DFT results

HSE predicts that In4HgSeTe2 [P2/m] has a density of states N(E) averaged over approximately EF ± 0.4 eV of 0.318 states/eV per atom.
MS1 predicts that Si7C4Ge3 [P1] has a density of states N(E) averaged over approximately EF ± 0.4 eV of 0.081 states/eV per atom.
r2SCAN+rVV10 predicts that the point defect Zn_Mn in L10 manganese aluminum (site fraction 1/16) has a density of states N(E) averaged over approximately EF ± 0.4 eV of 0.505 states/eV per atom, a spin polarization near the Fermi level of -33.54 %, a total spin moment per cell of 40.27 μB and a largest local magnetic moment (spin contribution) of 2.984 μB.
MS0 predicts that the neutral point defect V_Zn in LaScZn4 [No. 216] (simulation box of 24 atoms) has a density of states N(E) averaged over approximately EF ± 0.4 eV of 0.636 states/eV per atom.
r²SCAN predicts that the point defect Ga_Al in Al2NbRu3 [No. 123] (site fraction 1/8) has a density of states N(E) averaged over approximately EF ± 0.4 eV of 0.408 states/eV per atom.
LAK gives Cr5V [No. 65] a density of states N(E) averaged over approximately EF ± 0.4 eV of 0.535 states/eV per atom.
HSE gives the point defect In_Zn (site 1 of 2) in AgAu8Zn5 [No. 82] (site fraction 1/10) a density of states N(E) averaged over approximately EF ± 0.4 eV of 0.236 states/eV per atom.
GGA-PBEsol gives the point defect As_S (site 1 of 2) in S2Se5TeZr4 [No. 156] (site fraction 1/6) a density of states N(E) averaged over approximately EF ± 0.4 eV of 0.250 states/eV per atom.
r2SCAN+D3(BJ) gives the point defect Ga_Zr in CdI2-type zirconium ditelluride (x_Ga = 11.1%) a density of states N(E) averaged over approximately EF ± 0.4 eV of 0.281 states/eV per atom.
BLYP gives AgCaPt4 [No. 216] a density of states N(E) averaged over approximately EF ± 0.4 eV of 0.538 states/eV per atom.
In experiments on Cu2GeO4 (I41/amd), the ordered moment is 0.89 μB (for Cu, 2 K, neutron powder diffraction). BEEF-vdW gives Cu2GeO4 [No. 70] (remark: not the ground state) a density of states N(E) averaged over approximately EF ± 0.4 eV of 0.224 states/eV per atom, a spin polarization near the Fermi level of -1.59 % and a largest local magnetic moment (spin contribution) of 0.572 μB.
HSE predicts that Hf2NiSi2 [P4/mbm] has a density of states N(E) averaged over approximately EF ± 0.4 eV of 0.267 states/eV per atom.
r2SCAN+SOC predicts that the neutral point defect V_Hf (15-fold site) in Hf5Pt3 [No. 140] (simulation box of 32 atoms) has a density of states N(E) averaged over approximately EF ± 0.4 eV of 0.880 states/eV per atom.
r2SCAN+D3(BJ)-ATM predicts that Sc5Ga2Si [Fmmm] has a density of states N(E) averaged over approximately EF ± 0.4 eV of 0.989 states/eV per atom.
HSE gives the neutral point defect Vac_Ti (site 1 of 4) in Si6Ti9V [No. 149] (simulation box of 32 atoms) a density of states N(E) averaged over approximately EF ± 0.4 eV of 0.382 states/eV per atom, a spin polarization near the Fermi level of 0.96 %, a total spin moment per cell of 2.754 μB and a largest local magnetic moment (spin contribution) of 1.104 μB.
GGA-PBEsol predicts that CdIn3Mg4 [No. 123] has a density of states N(E) averaged over approximately EF ± 0.4 eV of 0.386 states/eV per atom.
r²SCAN predicts that a neutral C vacancy (next to 2 Hf and 4 Nb) in Hf4NbC2N3 [I4mm] (50-atom cell) has a density of states N(E) averaged over approximately EF ± 0.4 eV of 0.288 states/eV per atom.
r²SCAN gives the point defect Ni_Si (site 4 of 6) in Co3Ge2Ru5Si6 [No. 99] (x_Ni = 16.7%) a density of states N(E) averaged over approximately EF ± 0.4 eV of 0.344 states/eV per atom, a spin polarization near the Fermi level of -14.03 % and a largest local magnetic moment (spin contribution) of 1.458 μB.
HSE predicts that the point defect Mo_W (next to 8 W) in V3W5 [No. 229] (site fraction 1/20) has a density of states N(E) averaged over approximately EF ± 0.4 eV of 0.503 states/eV per atom.
r²SCAN predicts that the neutral point defect Si_i in Co2GeLa2Si [No. 99] (simulation box of 24 atoms) has a density of states N(E) averaged over approximately EF ± 0.4 eV of 0.608 states/eV per atom, a spin polarization near the Fermi level of 2.55 %, a total spin moment per cell of 4.243 μB and a largest local magnetic moment (spin contribution) of 1.086 μB.
TM predicts that the neutral point defect V_S (4-fold site) in S4Sc3 [No. 139] (simulation box of 35 atoms) has a density of states N(E) averaged over approximately EF ± 0.4 eV of 0.419 states/eV per atom.
GGA-PBEsol gives PTeY [No. 11] a density of states N(E) averaged over approximately EF ± 0.4 eV of 0.282 states/eV per atom.
r2SCAN+SOC predicts that Hf substituting for Ta in TaPd2 [Immm] (1 in 9) has a density of states N(E) averaged over approximately EF ± 0.4 eV of 0.550 states/eV per atom.
OFR2 predicts that NiPtRhW [No. 119] has a density of states N(E) averaged over approximately EF ± 0.4 eV of 0.742 states/eV per atom.
HSE predicts that the point defect Si_C in MAX-phase CGaTi2 (x_Si = 12.5%) has a density of states N(E) averaged over approximately EF ± 0.4 eV of 0.292 states/eV per atom.
GAM predicts that CrN2W [No. 8] has a density of states N(E) averaged over approximately EF ± 0.4 eV of 0.400 states/eV per atom and a largest local magnetic moment (spin contribution) of 3.009 μB.
DFT-LDA predicts that the point defect Cu_Rh (site 2 of 2) in NbRh [No. 10] (site fraction 1/12) has a density of states N(E) averaged over approximately EF ± 0.4 eV of 0.928 states/eV per atom.
r²SCAN gives Ge8Mo3Ti [No. 6] a density of states N(E) averaged over approximately EF ± 0.4 eV of 0.383 states/eV per atom and a formation energy referenced to the Pnma phases of TiGe2 and MoGe2 of 31.68 meV/atom.
r²SCAN predicts that the point defect Al_Cu in CuPt7 [No. 225] (site fraction 1/4) has a density of states N(E) averaged over approximately EF ± 0.4 eV of 1.036 states/eV per atom.
HISS predicts that the neutral point defect V_Ti (site 5 of 5) in Ir3Ti4 [No. 2] (simulation box of 28 atoms) has a density of states N(E) averaged over approximately EF ± 0.4 eV of 0.484 states/eV per atom.
GGA-PBEsol gives the neutral point defect V_Ga (site 1 of 3) in As3Ga5N2 [No. 5] (simulation box of 30 atoms) a density of states N(E) averaged over approximately EF ± 0.4 eV of 0.185 states/eV per atom.
GGA-PBEsol predicts that the point defect Pb_In (site 3 of 4) in AgBiIn4 [No. 6] (x_Pb = 12.5%) has a density of states N(E) averaged over approximately EF ± 0.4 eV of 0.427 states/eV per atom.